{"compound": "AlGaN3Sc", "space_group": "Cmcm, #63", "method": "PBE", "density [g/cm³]": 5.048, "mean distance to the closest neighbouring atom [Å]": 2.038, "unit cell dimension a [Å]": 4.376, "lattice parameter b [Å]": 12.61, "c [Å]": 4.380}
{"compound": "InNi2Sb", "space_group": "P21, #4", "method": "PBEsol", "N(E) within ~0.2 eV of EF [states/eV per atom]": 0.480}
{"compound": "KOSeV", "space_group": "Pmm2, #25", "method": "PBEsol", "N(E) within ~0.2 eV of EF [states/eV per atom]": 0.390, "avg. Fermi velocity vF [10⁵ m/s]": 2.634, "electron spin polarization in an energy window around EF [%]": 98.67, "largest local magnetic moment (spin contribution) [μ_B]": 1.823}
{"compound": "Sc2MgHfO6", "space_group": "R-3", "system": "at 3 GPa", "method": "PBEsol", "remark": "doubtful", "CBM effective mass [m_e]": 1.38}
{"compound": "YScN2", "space_group": "P3m1", "system": "-1% biaxial strain in the (0001) plane", "method": "PBEsol", "strain energy [meV atom⁻¹]": 3.554, "mean in-plane normal stress in the tension-positive convention [GPa]": -4.349}
{"compound": "C7Sn", "space_group": "Cm, #8", "method": "PET-OMat-S (machine-learned potential)", "remark": "without LO-TO splitting", "maximum zone-center phonon frequency (no LO-TO splitting) [cm⁻¹]": 1423}
{"compound": "ordered Sc0.5Al0.5N", "space_group": "P4/mmm, #123", "system": "(001) plane strained biaxially by +2%, remaining dimensions unchanged", "method": "GW (G0W0 from PBE)", "calculated band gap [eV]": 1.82}
{"compound": "Pb2SrCaTi4O12", "space_group": "I4/mmm", "method": "LDA", "remark": "without LO-TO splitting", "maximum zone-center phonon frequency (no LO-TO splitting) [cm⁻¹]": 854}
{"compound": "Ti8Si7Ge", "space_group": "P2/m", "system": "+2.4% uniaxial strain along [100]", "method": "PBE", "cell volume per atom [Å^3/atom]": 15.0}
{"compound": "Mn2MoRu4Zr", "space_group": "R-3m, #166", "system": "(0001) in-plane biaxial strain of -0.75%", "method": "PBEsol", "relative change in the (0001) interplanar spacing [%]": 0.599}
{"compound": "rock-salt AgCl", "space_group": "Fm-3m, #225", "system": "P = 1 GPa", "method": "r2SCAN", "CBM effective mass [m_e]": 0.28, "observed": "AgCl (Fm-3m) at ambient pressure: electron mass = 0.302 m_e"}
{"compound": "ScTaInC", "space_group": "P3m1", "system": "P3m1 order with 33% unlike pairs", "method": "PBE", "remark": "doubtful: it includes the strain energy of another functional's geometry", "E − E(P-6m2 ordering) [meV atom⁻¹]": -3.741}